Simulation summary

## monoclinic I4LiNi (space group P2/m)
rev-vdW-DF2 results
heat of formation: -0.74 eV per atom

## rhombohedral CPb2Si (space group R3m)
DFT-r2SCAN results
density: 8.668 g/cm³
mean nearest-neighbour (NN) spacing: 2.382 Å
lattice constant a: 3.379 Å
unit-cell parameter c: 52.83 Å
average nearest-neighbor distance at the 4-coordinate Pb site: 3.011 Å

## anatase-type O2Zr
MACE-MPA-0 (machine-learned potential) results
relative energy E_rel (reference: P3121 structure): -304.5 meV/atom

## GdCuSTe (space group R-3m), -0.5% uniaxial strain along [0001]
DFT-PBEsol results
mh* (harmonic average over directions): 0.581 m₀
largest single-site spin moment (m_max): 6.749 μB
strain-induced change in total energy: 0.158 meV/atom
uniaxial normal stress (compression negative): -0.352 GPa

## monoclinic As6Mo2NbTa (space group Cm)
r²SCAN+D3(BJ)+SOC results
electronic DOS in a window of about ±0.2 eV centered on the Fermi energy: 0.406 states/eV per atom

## HfSnS2Te2 (space group Imma), -1.2% biaxial strain in the (001) plane
DFT-r2SCAN results
lattice constant a: 7.754 Å
b: 7.982 Å
unit-cell parameter c: 10.76 Å
density: 6.147 g/cm³
mean nearest-neighbour (NN) spacing: 2.663 Å
minimum first-shell distance around Te: 2.891 Å

## rhombohedral BaIn2O6Sn (space group R-3)
SevenNet-0 (machine-learned potential) results
heat of formation: -1.91 eV per atom

## hexagonal Cs4K2PSb (space group P-6m2), +1% uniaxial strain along [0001]
DFT-HSE06 results
theoretical smallest direct gap: 0.846 eV
strain-induced change in total energy: 0.222 meV/atom
uniaxial normal stress (compression negative): 0.160 GPa

## trigonal Au3BiInNi (space group P3m1)
DFT-r2SCAN results
cell volume per atom: 20.1 Å^3/atom

## tetragonal AlLa12Sn3 (space group P4/mmm)
PET-OMat-S (machine-learned potential) results
remark: without LO-TO splitting
highest phonon wavenumber at q = 0 (without LO–TO splitting): 165 1/cm

## tetragonal C4CaCo4Sr (space group I422)
PBEsol+DMFT results
highest long-lived on-site d-electron moment in the paramagnetic (PM) phase: 0.114 μB
maximum equal-time d-shell moment: 1.367 μB
mass enhancement m*/m: 1.196

## HfCrNb2C4 (space group C2/m), no spin
DFT-r2SCAN results
remark: doubtful: it includes the strain energy of another functional's geometry
E − E(FM start): 792.6 meV per Cr atom

## C9H5F3MoO3 (space group P1)
rVV10 results
remark: without LO-TO splitting
highest phonon wavenumber at q = 0 (without LO–TO splitting): 3188 1/cm
expt.: highest zone-centre phonon = 3126 cm⁻¹ (ATR infrared spectroscopy)

## Ga4AlAs3Sb2 (space group Imm2), +1.5% biaxial strain in the (100) plane, other dimensions held
DFT-r2SCAN results
strain-induced change in total energy: 5.204 meV/atom
avg. in-plane stress (+ = tension): 2.239 GPa

## tetragonal Al5Co2Ni2Ru (space group P4mm)
DFT-r2SCAN results
heat of formation: -0.63 eV per atom

## triclinic Cd2MgO5Zn2 (space group P1), -2% biaxial strain in the (001) plane
SevenNet-0 (machine-learned potential) results
cell volume per atom: 13.9 Å^3/atom

## tetragonal Co2Si2Y (space group I4/mmm), at 5 GPa
OFR2 results
electronic DOS in a window of about ±0.2 eV centered on the Fermi energy: 0.500 states/eV per atom

## InGa2Se4 (space group P-42m), +2.4% biaxial strain in the (100) plane, other dimensions held
DFT-PBEsol results
remark: doubtful
strain-induced change in total energy: 5.160 meV/atom

## monoclinic Ge3MnSSe3 (space group Cm)
BLYP results
remark: not the ground state
largest single-site spin moment (m_max): 4.363 μB

## tetragonal Ge2HfNiPd2 (space group P-4m2)
rMS-RPBEl results
remark: doubtful: it includes the strain energy of another functional's geometry
heat of formation: -0.39 eV per atom

## CrCu5 (space group P4/mmm)
PBEsol+DMFT results
remark: not the ground state
highest long-lived on-site d-electron moment in the paramagnetic (PM) phase: 0.862 μB
maximum equal-time d-shell moment: 2.295 μB
mass enhancement m*/m: 1.493

## orthorhombic Fe2Ni3Pt2 (space group Cmmm), +1% uniaxial strain along [100]
DFT-PBEsol results
lattice constant a: 3.881 Å
b: 17.13 Å
unit-cell parameter c: 2.586 Å
density: 13.10 g/cm³
mean nearest-neighbour (NN) spacing: 2.427 Å
minimum first-shell distance around Pt: 2.519 Å

## Cu2AgIn4 (space group R-3m)
DFT-PBEsol results
heat of formation: 0.01 eV per atom

## orthorhombic BiCu2O2Se2Y (space group Cmm2), at 10 GPa
GW (G0W0@r²SCAN) results
theoretical smallest direct gap: 2.263 eV

## L12 CoPt3
DFT-PBEsol results
magnetic moment per atom: 0.68 Bohr magnetons per atom
expt.: saturation moment per atom = 0.7 μB

## monoclinic N6Zn (space group C2), at 2 GPa
DFT-HSE06 results
theoretical band-gap energy: 4.52 eV

## orthorhombic CuMn4Pt2Zn (space group C222)
SevenNet-l3i5 (machine-learned potential) results
heat of formation: -0.15 eV per atom

## orthorhombic Al4Zr3 (space group Immm)
PET-OMat-S (machine-learned potential) results
remark: without LO-TO splitting
highest phonon wavenumber at q = 0 (without LO–TO splitting): 419 1/cm

## orthorhombic Pt3Se (space group Cmcm), at 8 GPa
DFT-PBEsol results
cell volume per atom: 15.5 Å^3/atom

## hexagonal CCuN (space group P6mm), +1.2% biaxial strain in the (11-20) plane
BLYP results
remark: doubtful: it relaxed to a cell whose proportions differ from the given one's by over 8%
me*: 0.48 m₀

## tetragonal AgAlSc4Se8 (space group P-42m)
MACE-MPA-0+D3(BJ) (machine-learned potential) results
heat of formation: -1.14 eV per atom

## cubic BaBiMgO6Ta (space group F-43m)
DFT-PBEsol results
theoretical smallest direct gap: 1.397 eV